Computed values

Formula; Symmetry; Case; Theory; Remark; Result; expt.
ScPt3Ge; P4mm; -; DFT-PBEsol; -; compression modulus 144 GPa; -
ScMnGe; P-62m; -; SevenNet-l3i5 (machine-learned potential); -; "elastic modulus C44 52.61 GPa; Poisson's ratio (Hill) 0.328; polycrystalline P-wave velocity 5.125 km/s; polycrystalline shear wave velocity 2.595 km/s; elastic-constant Debye temperature TD 340.7 K"; -
MoCo5Pt6; Immm; at 2 GPa; DFT-PBEsol; -; "longest Mo bond length in the first coordination shell 2.668 Å; volumetric strain -0.746 %"; -
NbO (niobium monoxide); P-6m2; -; RPA@r²SCAN; -; E_form -1.59 eV atom⁻¹; NbO (Pm-3m): formation enthalpy -405.8 kJ/mol, or -2.103 eV/atom (298 K)
Au3Ag4Co2In3; P3m1; -; hybrid DFT (HSE06); -; magnetic moment per atom 0.31 μB/atom; -
Ti2InN MAX phase; -; -; PBEsol+DMFT; -; "max. long-lived d moment (PM state) 0.103 μ_B; max. d-shell μ_inst 1.562 μ_B; quasiparticle mass enhancement 1.209"; -
elpasolite Cs2KCrF6; -; -; PBEsol+SOC; -; "maximum spin magnetic moment on a single atom 2.793 μ_B; largest magnitude of the atomic orbital moment μL 0.035 μ_B"; -
C6H16B2Cl4N2; P-1; -; HSE06+D3; -; atomic volume 9.9 Å3/atom; -
Y3Tl; Pm-3m; +1.5% biaxial strain in the (111) plane; SevenNet-0 (machine-learned potential); without LO-TO splitting; highest-frequency Γ mode without LO–TO splitting 127 cm-1; -
WCo; Pmma; -; WC; -; atomic volume 12.8 Å3/atom; -
ordered Mg0.5Zn0.5GaAlO4; Imm2; -; GW (G₀W₀@r²SCAN); -; computed band gap 6.08 eV; -
CuMo8; I4/mmm; -; DFT (r2SCAN); -; "N(E) within ~0.2 eV of EF 0.740 states/eV per atom; modulus of rigidity (Hill average) 84.09 GPa; VRH Young's modulus 226.9 GPa; elastic modulus C11 351.0 GPa; elastic modulus C12 210.9 GPa; elastic modulus C13 176.0 GPa"; -
Ti2RuRhCo2Al2; P-4m2; -; PET-OMat-S (machine-learned potential); -; frequency of the lowest Γ-point optical mode (negative values denote imaginary frequencies) 156.5 cm-1; -
Li2PbMnCl6; P-1; spins up-up-down; HSE06+SOC; -; magnetic moment per atom 0.17 μB/atom; -
D019 MoCo3; P63/mmc; -; TM; doubtful: it includes the strain energy of another functional's geometry; E_form -0.04 eV atom⁻¹; formation enthalpy -21.2 kJ/mol, or -0.05493 eV/atom (298 K, solid-electrolyte emf data)
SiN2; Pa-3; -; mBJ; -; computed band gap 6.38 eV; -
ordered Y2S0.5Se2.5; C2/m; on the lattice of Sc4SSe5; DFT (r2SCAN); -; computed band gap 0.00 eV; -
C5H4N2O2; P21/m; at 3 GPa; HSE06+D3(BJ); without LO-TO splitting; highest-frequency Γ mode without LO–TO splitting 3332 cm-1; -
HfFe2; Fd-3m; spins tetrahedral; WC; -; "N(E) within ~0.2 eV of EF 1.117 states/eV per atom; maximum spin magnetic moment on a single atom 1.120 μ_B; total energy with respect to the ferromagnetically initialised state 115.2 meV per Fe atom"; -
NiMoF6; R-3; +2.4% uniaxial strain along [0001]; DFT (r2SCAN); -; "maximum spin magnetic moment on a single atom 1.734 μ_B; strain energy per atom 1.491 meV atom⁻¹; uniaxial stress (tension positive) 1.667 GPa"; -
ordered In0.5Al0.5P; P3m1; -; DFT (LDA); -; computed Eg (direct) 1.258 eV; In0.5Al0.5P (alloy, F-43m): smallest direct gap 2.61 eV (film, 6e+17 carriers per cm³, p-type cladding layer in laser structure, photoreflectance)
HfTaV2O8; C2/m; -; DFT (r2SCAN); -; computed band gap 0.00 eV; -
Pb4Fe3O8Cl; P4/mmm; at 6 GPa; mBEEF; -; magnetic moment per atom 0.92 μB/atom; -
Pd5Ag; P4/mmm; -; r²SCAN+rVV10; -; N(E) within ~0.2 eV of EF 1.615 states/eV per atom; -
Sr4As2O; I4mm; -; MACE-MPA-0 (machine-learned potential); -; compression modulus 48 GPa; -
LuInSc2Tl4Se8; C2/m; at 2 GPa; EV93; -; "reflectivity at 589 nm 32.96 %; 589 nm refractive index 3.676; extinction coefficient at 589 nm 0.262; 193 nm refractive index 1.165; extinction coefficient at 193 nm 2.027"; -
KBaP; F-43m; -1.2% biaxial strain in the (110) plane; DFT-PBEsol; -; "strain energy per atom 1.655 meV atom⁻¹; mean in-plane normal stress in the tension-positive convention -0.547 GPa"; -
Ti3Co5Al4; Pmm2; +3% biaxial strain in the (010) plane; PET-OMat-S (machine-learned potential); -; atomic volume 13.5 Å3/atom; -
BaSnO3 (barium tin oxide); Pm-3m; at 12 GPa; HSEsol; -; computed Eg (direct) 3.684 eV; BaSnO3 (cubic perovskite, Pm-3m) at ambient pressure: smallest direct gap 3.5 eV (approximate)
V2O; P-3m1; -; LAK; -; atomic volume 10.8 Å3/atom; -
LaIrSbO6; P-31m; -; optB88-vdW; -; "N(E) within ~0.4 eV of EF 0.349 states/eV per atom; spin polarisation in the vicinity of the Fermi level -30.13 %; maximum spin magnetic moment on a single atom 0.573 μ_B"; -
C12Cl8N4S2; C2/m; -; rVV10; -; atomic volume 16.4 Å3/atom; -